First-principles data

compound  symmetry  system  functional  result  experiment
MgZnO2  P-4m2  +2% biaxial strain in the (100) plane  PBE+rVV10L  cell volume per atom 12.4 A^3/atom  -
alpha-CsCl  Pm-3m  at 4.5 GPa  GW (G₀W₀@PBE)  calculated E_gap 7.40 eV  CsCl (Pm-3m) at ambient pressure: band gap 8.3 eV
F4 Pb1 Sr1  P4/mmm, no. 123  -  PET-OMAD-S (machine-learned potential)  cell volume per atom 16.5 A^3/atom  -
Ge1 Si3  P3m1, no. 156  +1.6% (0001) biaxial strain  AM05  reciprocal of the direction-averaged inverse hole effective mass 0.186 mₑ; strain-induced change in total energy 6.837 meV/atom; half-trace of the in-plane stress tensor (compression negative) 3.221 GPa  -